We ran r²SCAN on Al15La2Mg2 [R-3m] and found that its volume per atom is 18.8 Å³ per atom. When NiV2O6 (nickel metavanadate) [P-1] is calculated with r²SCAN, the maximum magnetic moment on an individual atom is 1.58 μB, the saturation magnetization is 0.00 T and the energetic preference for ferromagnetism over the lowest-lying alternative ordering is -1 meV per magnetic atom. We ran r²SCAN+rVV10 on HgZrS2 [R-3m] and found that its E_form is -1.31 eV per atom. When HoPt4 [Cmmm] is calculated with r²SCAN, the volume per atom is 16.7 Å³ per atom. When C2NY6 [C2/m] is calculated with r²SCAN, the E_form is -0.69 eV per atom. When wurtzite-derived Mg2N3Sb is calculated with r²SCAN+rVV10, the K0 is 127 GPa. When HgMgTe2 [I-42d] (temperature: 900, bands: hse06, carriers: electrons, doping: 19) is calculated with derived from AMSET without the carriers' screening of phonons (r²SCAN's bands fitted to HSE06's, with spin-orbit coupling), and from the phonons' Boltzmann equation (r²SCAN), the n-type zT_max at 900 K with κ_lat extrapolated from 300 K is 0.801. We ran Meep, on r²SCAN with the gap of HSE06 on Cr3RbS5 [C2/m] and found that its wire grid polarizer contrast ratio at 365 nm is 18.7 dB and its WGP transmittance at 365 nm is 72 %. When Bi3O7Sb [P-1] is calculated with an optimally tuned hybrid with spin-orbit coupling, the calculated E_gap is 3.61 eV. As measured, it has a band gap of 2.71 eV (powder, UV-vis diffuse reflectance). When LaOSn [P4/nmm] is calculated with r²SCAN, the mass density is 6.46 g/cm3, the energy above the convex hull of competing phases is -64 meV per atom, the atomisation energy per atom is 5.70 eV per atom and the density of states at the Fermi level is 0.20 per eV per atom. When Ba8Mn8O21 [Pm] is calculated with PBEsol+DMFT at 600 K with no U on the anions, paramagnetic, at long wavelengths, the long-wavelength index of refraction from dynamical mean-field theory is 2.47. We ran optB86b-vdW on InS3Sc [R3m] and found that its volume per atom is 23.2 Å³ per atom. We ran Boltzmann equation in r²SCAN on cubic magnesium germanide and found that its relative coherence contribution to the lattice thermal conductivity at 300 K (BTE, r2SCAN) is 2.00 %, its lattice thermal conductivity anisotropy ratio κ_max/κ_min at 300 K (BTE, r2SCAN) is 1.00, its smallest principal value of the lattice thermal conductivity tensor at 300 K calculated with the r²SCAN functional is 10.12 W/m-K, its mean phonon Γ/ω at 300 K (r2SCAN BTE) is 1.10 % and its direction-averaged lattice contribution to the thermal conductivity at 300 K from Boltzmann transport theory at the r2SCAN level is 10.12 W/m-K. In experiments on Mg2Ge (Fm-3m), the thermal conductivity is 9.3 W/(m K) (300 K). When Sc2SnTe [Cmcm] is calculated with r²SCAN, the E_form is -1.00 eV per atom. When AlGeMn6 [C2/m] is calculated with r²SCAN, the volume per atom is 14.1 Å³ per atom. We ran r²SCAN on MgZnS2 [I-42d] (temperature: 300, grain: 20) and found that its c-axis lattice thermal conductivity at 300 K from the Boltzmann transport equation with r2SCAN is 15.48 W/m-K. When AgNO3 (silver(I) nitrate) [R3c] is calculated with HSE06, the calculated smallest direct gap is 3.60 eV. We ran r²SCAN with independent particles and HSE06's gap, where absorption reaches 1 per μm on HfZr2N4 [Cmcm] (remark: by direct transitions alone, 0.78 eV above the indirect gap) and found that its optical absorption edge taken at α = 1 μm⁻¹ is 1.53 eV. When the (10-12) surface plane of Ag6CaGe2 [P-3m1] is calculated with r²SCAN+rVV10, the electron work function is 3.92 eV. When murdochite-type Ni6MnO8 [Fm-3m] is calculated with Boltzmann equation in r²SCAN+U (remark: without scattering by spins), the ratio of maximum to minimum directional lattice thermal conductivity at 300 K from the Boltzmann transport equation with r2SCAN+U is 1.00, the κ_lat along the lowest-conductivity axis (T = 300 K, BTE, r²SCAN+U) is 16.74 W/m-K and the isotropically averaged lattice contribution to the thermal conductivity at 300 K (DFT+U, r2SCAN functional) is 16.74 W/m-K. When HgMgP4Si2 [I-4] is calculated with r²SCAN, the r2SCAN Boltzmann-transport lattice thermal conductivity κl along the best-conducting direction at 300 K is 7.28 W/m-K. We ran r²SCAN on O4SnZr [Cmmm] and found that its clamped-ion permittivity ε∞ computed with the r2SCAN functional is 4.32. We ran r²SCAN on Hf2Ni2P3 [C2/m] and found that its E_form is -1.06 eV per atom. We ran r²SCAN on GaLa2N3 [C2/c] and found that its shear modulus is 64 GPa and its E is 166 GPa.